Computed values

When GaAl4NAs4 (Imm2) is calculated with r²SCAN, the atomic volume is 20.0 A^3/atom.

When SnAg2Se3 (Cmc2_1, No. 36) is calculated with PET-OMAD-S (machine-learned potential), the atomic volume is 26.9 A^3/atom.

We ran SOGGA on rocksalt YN ((110) plane strained biaxially by -1.6%) and found that its atomic volume is 13.9 A^3/atom. In the lab, unstrained YN (Fm-3m) shows a volume of 14.50 Å³/atom (diffraction).

When CuAgZnBr4 (P1) (P1 order with 50% unlike pairs) is calculated with PET-OMAD-S (machine-learned potential), the atomic volume is 26.3 A^3/atom.

When RuCo2Pt4Ni (P2/m) is calculated with PET-OMat-S (machine-learned potential), the atomic volume is 13.8 A^3/atom.

We ran HSE06 on RhTi2 (I4/mmm, No. 139) and found that its atomic volume is 15.1 A^3/atom.

We ran PET-MAD-S 1.6 (machine-learned potential) on LaCuO3 (R-3c) (+1% uniaxial strain along [11-20]) and found that its atomic volume is 11.4 A^3/atom. Measurements on unstrained LaCuO3 (R-3c) find a volume of 11.54 Å³/atom (diffraction).

We ran MACE-MPA-0+D3(BJ) (machine-learned potential) on Bi2O3 (P-421c) (-0.5% uniaxial strain along [110]) and found that its atomic volume is 17.3 A^3/atom. Experiment gives unstrained Bi2O3 (P-421c) a volume of 16.91 Å³/atom (diffraction).

When CsAlSe2 (C2/c) is calculated with r²SCAN, the atomic volume is 34.8 A^3/atom.

When Hf4SiC3 (P63/mmc) is calculated with r²SCAN, the atomic volume is 14.0 A^3/atom.

When Li2TlICl2 (I-42m) is calculated with PET-MAD-S 1.6 (machine-learned potential), the atomic volume is 26.8 A^3/atom.

We ran r²SCAN on Ga2Mn2Si (P-3m1, No. 164) ((0001) plane strained biaxially by -3%) (remark: doubtful) and found that its atomic volume is 13.9 A^3/atom.